Calculated properties

B$_{2}$PSb [R3m, rhombohedral], +1% axial strain in the [0001] direction
functional: PET-OMat-S+D3(BJ) (machine-learned potential)
Tr(κ$_{L}$)/3 at room temperature: 106.0 W/(m K)
κ$_{lat}$ ⊥ c at room temperature: 137.6 W/(m K)
directionally averaged lattice thermal conductivity at room temperature without isotope scattering: 123.5 W/(m K)

BaSb$_{2}$O$_{6}$ [P$\bar{3}$1m, trigonal]
functional: PET-OMat-S (machine-learned potential)
Tr(κ$_{L}$)/3 at room temperature: 6.706 W/(m K)
κ$_{lat}$ ⊥ c at room temperature: 8.256 W/(m K)
lattice contribution to the c-axis thermal conductivity at room temperature: 3.607 W/(m K)
directionally averaged lattice thermal conductivity at room temperature without isotope scattering: 6.750 W/(m K)

KCuS (potassium copper sulfide) [P$\bar{6}$m2, hexagonal]
functional: DFT-PBEsol
remark: doubtful: two programs disagree under PBEsol
Tr(κ$_{L}$)/3 at room temperature: 4.487 W/(m K)
directionally averaged lattice thermal conductivity at room temperature without isotope scattering: 4.590 W/(m K)

zinc-blende BeSe [F-43m]
functional: PET-OMAD-S (machine-learned potential)
Tr(κ$_{L}$)/3 at room temperature: 110.6 W/(m K)
directionally averaged lattice thermal conductivity at room temperature without isotope scattering: 246.1 W/(m K)

CaZn2P2 [P-3m1], +4.5% uniaxial strain along [11-20]
functional: PET-MAD-S 1.6 (machine-learned potential)
Tr(κ$_{L}$)/3 at room temperature: 4.953 W/(m K)
κ$_{lat}$ ⊥ c at room temperature: 5.429 W/(m K)
lattice contribution to the c-axis thermal conductivity at room temperature: 4.001 W/(m K)
directionally averaged lattice thermal conductivity at room temperature without isotope scattering: 5.096 W/(m K)
expt.: unstrained CaZn2P2 (P-3m1): thermal conductivity 3.3 W/(m K) (295 K, experimental lattice thermal conductivity)

Ru$_{4}$GeSi$_{3}$ [R3, rhombohedral], at a pressure of 2 GPa
functional: PET-OMat-S (machine-learned potential)
Tr(κ$_{L}$)/3 at room temperature: 6.774 W/(m K)
κ$_{lat}$ ⊥ c at room temperature: 6.614 W/(m K)
lattice contribution to the c-axis thermal conductivity at room temperature: 7.094 W/(m K)
directionally averaged lattice thermal conductivity at room temperature without isotope scattering: 6.896 W/(m K)

MgCd$_{5}$S$_{5}$Se [P3m1, trigonal]
functional: PET-MAD-S 1.6 (machine-learned potential)
Tr(κ$_{L}$)/3 at room temperature: 7.809 W/(m K)
κ$_{lat}$ ⊥ c at room temperature: 8.272 W/(m K)
lattice contribution to the c-axis thermal conductivity at room temperature: 6.884 W/(m K)
directionally averaged lattice thermal conductivity at room temperature without isotope scattering: 8.107 W/(m K)

SiGeO$_{4}$ [I$\bar{4}$, tetragonal], periodic 1/1 multilayer
functional: PET-OMat-S (machine-learned potential)
Tr(κ$_{L}$)/3 at room temperature: 15.60 W/(m K)
κ$_{lat}$ ⊥ c at room temperature: 17.22 W/(m K)
lattice contribution to the c-axis thermal conductivity at room temperature: 12.37 W/(m K)
directionally averaged lattice thermal conductivity at room temperature without isotope scattering: 15.81 W/(m K)